First-principles data

GFN1-xTB (tight binding) gives InB5N6 (P-62m) (4 GPa) (remark: doubtful) a hole conductivity effective mass (directional harmonic mean) of 1.165 m_e.
PET-OMAD-S (machine-learned potential) predicts that Mg2SnSiN4 (I-4) has an elastic stiffness c44 of 113.6 GPa, a Poisson's ratio (Hill) of 0.293, a longitudinal sound velocity vl (polycrystalline) of 7.531 km/s, a polycrystalline transverse sound velocity of 4.073 km/s and a θD^el of 587.1 K.
MACE-MPA-0 (machine-learned potential) predicts that ZrTiSi2 (zirconium titanium silicide) (Pmn21) ((001) plane strained biaxially by -2.4%) has a V/N of 16 A^3/atom.
PBEsol predicts that an isolated sheet of SnGeSeTe (remark: doubtful) has an ionization potential (IP) of 4.3 eV.
PBEsol predicts that PdIr (R-3m) (+1.2% biaxial strain in the (0001) plane) has a perpendicular strain ε⊥ along the (0001) normal of -0.809 %.
PBEsol gives copper monofluoride (P63/mmc) (remark: doubtful) a density of states N(E) averaged over approximately EF ± 0.2 eV of 0.482 states/eV per atom.
PBE predicts that an isolated sheet of SnBiSbTe4 (-3% in-plane biaxial strain) has a calculated band-gap energy of 0.8 eV.
PBE+D3 gives Cd5Hg3Te8 (cadmium mercury telluride) (Cm) (remark: doubtful: the gap is so narrow that the bands may be inverted) a hole conductivity effective mass (directional harmonic mean) of 0.078 m_e.
LDA predicts that WTi4C5 (tungsten titanium carbide) (R-3m) (remark: doubtful: it includes the strain energy of another functional's geometry) has a formation energy per atom of -0.8 eV atom⁻¹.
PBE gives CaF2-type cobalt disilicide a density of states N(E) averaged over approximately EF ± 0.2 eV of 0.339 states/eV per atom and an average Fermi velocity of 7.556 10⁵ m/s.
GLLB-SC gives alpha-dilithium oxide (6 GPa) a calculated band-gap energy of 9.4 eV. Experimentally, Li2O (Fm-3m) at ambient pressure has an optical gap of 6.6 eV (optical absorption).
Stillinger-Weber (force field) gives Hg5Se2Te3 (R3m) ((001)-plane biaxial strain: +3%, cell clamped out of plane) a wavenumber of the lowest-lying optical phonon at the Brillouin zone centre (negative if imaginary) of 22.44 cm^-1.
RPBE gives Sc2InAlN4 (scandium indium aluminum nitride) (Cm) (5 GPa) a hole conductivity effective mass (directional harmonic mean) of 0.518 m_e.
rev-vdW-DF2 gives 1T-titanium(IV) selenide (P-3m1) ((0001) plane strained biaxially by -0.8%) an a of 3.492 Å, a unit-cell parameter c of 6.011 Å, a crystallographic density Dx of 5.383 g cm⁻³, a ⟨dNN⟩ of 2.549 Å, a minimum first-shell distance around Se of 2.549 Å and a maximum first-shell Se–neighbour separation r_max of 2.549 Å. Measurements on unstrained TiSe2 (hexagonal, P-3m1) find a density of 5.26 g/cm³. Measurements on unstrained TiSe2 (trigonal C6, P-3m1) find a = 3.548, c = 5.988 Å (298 K).
PET-OMat-S (machine-learned potential) predicts that InGaAlSb3 (Pmm2) has a θD^el of 224.0 K.
PBE gives Mg5ZnO6 (magnesium zinc oxide) (C2/m) ((010) plane strained biaxially by +0.75%) a total energy per atom referenced to zero strain of 1.048 meV per atom and an average in-plane stress (tensile positive) of 2.578 GPa.